Calculated properties

Ruddlesden–Popper Ba3Zr2O7 (sheared by +3% between the [110] and [001] axes) was studied in DFT-PBEsol, where its CBM effective mass equals 0.51 m₀.
VNbO4 (Pc) (-1.6% equibiaxial strain in (001)) was studied in DFT-r2SCAN, where its density of states within about 0.4 eV of the Fermi energy equals 0.257 states/eV per atom, its spin polarisation near the Fermi level equals 88.70 % and its maximum spin magnetic moment on a single atom equals 1.722 μ_B.
tricadmium tellurate (P2_1/c) (+1% equibiaxial strain in (001)) was studied in DFT-PBEsol, where its a-axis length equals 5.571 Å, its unit-cell parameter b equals 5.721 Å, its unit-cell edge length c equals 9.750 Å, its mass density equals 7.331 g/cm3, its average nearest-neighbor distance ⟨dNN⟩ equals 2.040 Å and its shortest O–neighbor distance in the first coordination shell equals 1.941 Å. Experiment gives Cd3TeO6 (P21/c) a = 5.499, b = 5.639 Å (X-ray diffraction, on the paper's own axes).
Within DFT-PBEsol, SrCa2F6 (P-3m1) is found to have a computed bandgap of 7.0 eV.
TiSiC2 (P6_3mc) (-0.8% equibiaxial strain in (11-20)) was studied in PET-MAD-S 1.6+D3(BJ) (machine-learned potential), where its elastic strain energy equals 1.903 meV atom⁻¹ and its mean in-plane stress (negative in compression) equals -3.285 GPa.
ScZnInC2 (P-4m2) was studied in MACE-MPA-0 (machine-learned potential), where its stiffness matrix element C11 equals 135.3 GPa, its stiffness matrix element C12 equals 81.73 GPa, its stiffness matrix element C13 equals 61.69 GPa, its stiffness matrix element C33 equals 186.6 GPa and its stiffness matrix element C44 equals -81.92 GPa.
Within MACE-MPA-0 (machine-learned potential), Au4Ni2Pd3Sb3 (P3m1) is found to have a volume of 20 Å³/atom.
Within PET-OMat-S (machine-learned potential), L10 NiFe (P4/mmm) (-4.5% equibiaxial strain in (001)) is found to have a lowest q = 0 optical phonon frequency ν_opt (minus sign if imaginary) of 233.2 cm^-1.
Within SCAN, PtSe (Fm-3m) is found to have a density of states within about 0.2 eV of the Fermi energy of 0.469 states/eV per atom and a mean magnitude of the group velocity on the Fermi surface of 11.66 10⁵ m/s.
Within Stillinger-Weber (force field), ordered Cd0.5Hg0.5Te (P3m1) ([11-20] axis strained uniaxially by -0.5%) (remark: without LO-TO splitting) is found to have a maximum zone-center phonon frequency (no LO-TO splitting) of 198 cm^-1.
lonsdaleite elemental silicon ([1-100] axis strained uniaxially by -1%) was studied in DFT-PBEsol, where its lowest q = 0 optical phonon frequency ν_opt (minus sign if imaginary) equals 93.41 cm^-1.
Within DFT-HSE06, TiNbO4 (P-4m2) (at 3 GPa) is found to have a maximum spin magnetic moment on a single atom of 0.581 μ_B.
SnZnO2 (P3m1) was studied in DFT-PBEsol, where its E_form equals -1.2 eV per atom.
Within PET-OMat-S (machine-learned potential), ordered NbAs0.5P0.5 (Imm2) (sheared by +3% between the [010] and [100] axes) is found to have an elastic strain energy of 7.932 meV atom⁻¹ and a tangential stress of 4.909 GPa.
Within PW91, AuCo4InS8 (F-43m) (at 4 GPa) is found to have a computed bandgap of 0.5 eV.
Within r2SCAN+SOC, ThPb (R-3m) is found to have a mean magnitude of the group velocity on the Fermi surface of 4.863 10⁵ m/s.
BiVSe4 (Cm) was studied in DFT (LDA) (remark: doubtful: it includes the strain energy of another functional's geometry), where its E_form equals -0.3 eV per atom.
Mg2CuGeO4 (Cm) (+1.5% uniaxial strain along [001]) was studied in optB88-vdW, where its computed bandgap equals 0.0 eV.
Within DFT-PBEsol, Ru4GeSi3 (R3) is found to have an E_form of -0.6 eV per atom.
Within HSE06@PBE, caesium silver indium chloride double perovskite is found to have a computed Eg^dir of 2.264 eV.
TaSbO5 (I4mm) was studied in PET-OMAD-S (machine-learned potential), where its lowest q = 0 optical phonon frequency ν_opt (minus sign if imaginary) equals -141.5 cm^-1.
tetragonal BIT (relaxed from I4/mmm) was studied in DFT-PBE, where its a-axis length equals 3.840 Å, its unit-cell edge length c equals 33.28 Å, its mass density equals 7.927 g/cm3, its average nearest-neighbor distance ⟨dNN⟩ equals 2.054 Å and its minimum pair distance r_min around Bi sites equals 2.312 Å. Measurements on it find a = 3.866 Å (Aurivillius, I4/mmm) and a density of 7.96 g/cm³ (tetragonal).
Within PBE+D3(BJ), ordered Ga0.5Al0.5BN2 (P3m1) is found to have a density of states within about 0.2 eV of the Fermi energy of 0.351 states/eV per atom.
Within DFT-PBEsol, ordered Ga0.25Al0.75P0.25Sb0.75 (Cm) is found to have a volume of 27 Å³/atom.
FeCoNi2 (R3m) (at 1.5 GPa) was studied in DFT-PBEsol, where its density of states within about 0.2 eV of the Fermi energy equals 1.200 states/eV per atom, its spin polarisation near the Fermi level equals -73.82 % and its maximum spin magnetic moment on a single atom equals 2.739 μ_B.
Within r2SCAN+D3(BJ)-ATM, Li13Sn5 (P-3m1) (at 6 GPa) is found to have a volume of 15 Å³/atom. Measurements on Li13Sn5 (P-3m1) at ambient pressure find a volume of 18.20 Å³/atom (diffraction).
Within SevenNet-l3i5+D3(BJ) (machine-learned potential), In2AlAsSb2 (P3m1) (at 6 GPa) (remark: without LO-TO splitting) is found to have a maximum zone-center phonon frequency (no LO-TO splitting) of 388 cm^-1.
AlB2-type scandium diboride (P6/mmm) was studied in RPBE, where its volume equals 10 Å³/atom. In experiments on ScB2 (P6/mmm), the volume is 10.08 Å³/atom (diffraction).
Within DFT-PBE, niobium digermanide (I4/mmm) is found to have a mass density of 7.960 g/cm3, an average nearest-neighbor distance ⟨dNN⟩ of 2.784 Å, an a-axis length of 3.403 Å, a unit-cell edge length c of 8.578 Å and a ⟨d⟩ from the Ge site to its 10 NNs of 2.815 Å. Experiment gives NbGe2 (CrSi2 type, P6222) a density of 8.295 g/cm³ (X-ray density).
ordered Mg0.5Zn0.5SiN2 (Pc) was studied in r2SCAN+rVV10, where its volume equals 10 Å³/atom.
CoAgAl2 (P4/mmm) was studied in PET-OMat-S (machine-learned potential), where its volume equals 14 Å³/atom.
Cs3ClBr2 (P-6m2) was studied in DFT (LDA), where its G_VRH equals 5.73 GPa, its modulus of elasticity (Hill average) equals 15.54 GPa, its stiffness matrix element C11 equals 20.37 GPa, its stiffness matrix element C12 equals 15.91 GPa and its stiffness matrix element C13 equals 14.81 GPa.